DFT results

PdPtSi$_{2}$ (space group Pmn2$_{1}$, no. 31) by DFT (r2SCAN) => formation enthalpy -0.61 eV per atom
ZrSiO$_{4}$ (space group Pmmm, no. 47), pressurized to 5 GPa by DFT (r2SCAN) => volume 10.3 A^3/atom; vs lab value: ZrSiO4 (I41/amd) at ambient pressure: volume 10.94 Å³/atom (diffraction)
ordered InSe$_{0.5}$S$_{0.5}$ (space group P$\bar{6}$m2, no. 187), (0001) biaxial strain, ε = +3% by PBE+D3(BJ) => volume 28.7 A^3/atom
Sn$_{2}$Cu$_{3}$Ni$_{3}$ (space group Pm, no. 6), under uniaxial strain of -1.5% in the [001] direction by MACE-MPA-0 (machine-learned potential) => volume 13.5 A^3/atom
ordered Ga$_{0.75}$Al$_{0.25}$P (space group Cm, no. 8), +3% (001) biaxial strain, out-of-plane dimension fixed by HSE06@PBE => calculated E$_{gap}$ 1.84 eV
Co$_{2}$FeSi$_{6}$ (space group P$\bar{3}$m1, no. 164) by DFT (r2SCAN) => formation enthalpy -0.31 eV per atom
TaMoCSi (space group R3m) by DFT (LDA) (remark: doubtful: it includes the strain energy of another functional's geometry) => formation enthalpy -0.26 eV per atom
Ge$_{3}$Si$_{3}$P$_{4}$As$_{2}$, isolated sheet by HSE06@PBE (remark: doubtful) => ionization potential 5.84 eV
beta-FeB (space group Pnma, no. 62), (100) biaxial strain, ε = -2.4% by DFT-PBE (remark: doubtful) => E$_{strain}$ 13.04 meV per atom
NbTiSr$_{2}$O$_{6}$ (space group P4/mmm, no. 123), pressurized to 4 GPa by DFT-PBE => volume 12.5 A^3/atom
NbHfN$_{2}$ (space group P$\bar{6}$m2, no. 187) by MACE-MPA-0 (machine-learned potential) => formation enthalpy -1.26 eV per atom
HfTa3Si3Ge (space group Pm) by MACE-MPA-0 (machine-learned potential) => volume 15.9 A^3/atom
BaSrHfTiO6 (space group P4/mmm) by optB88-vdW (remark: doubtful: it includes the strain energy of another functional's geometry) => formation enthalpy -3.69 eV per atom
Ti$_{3}$Lu$_{4}$O$_{12}$ (space group R$\bar{3}$, no. 148), pressurized to 16 GPa by DFT (r2SCAN) => harmonic mean of the directional hole effective masses 0.934 m₀
InGaAl4Sb6 (space group P3m1), -0.8% biaxial strain in the (0001) plane by RPBE => calculated lowest direct band-gap energy E$_{dir}$ 0.272 eV
ZrC (space group P6$_{3}$/mmc, no. 194) by RPBE => formation enthalpy -0.78 eV per atom; vs lab value: ZrC (Fm-3m): formation enthalpy -48.5 kcal/mol (298 K)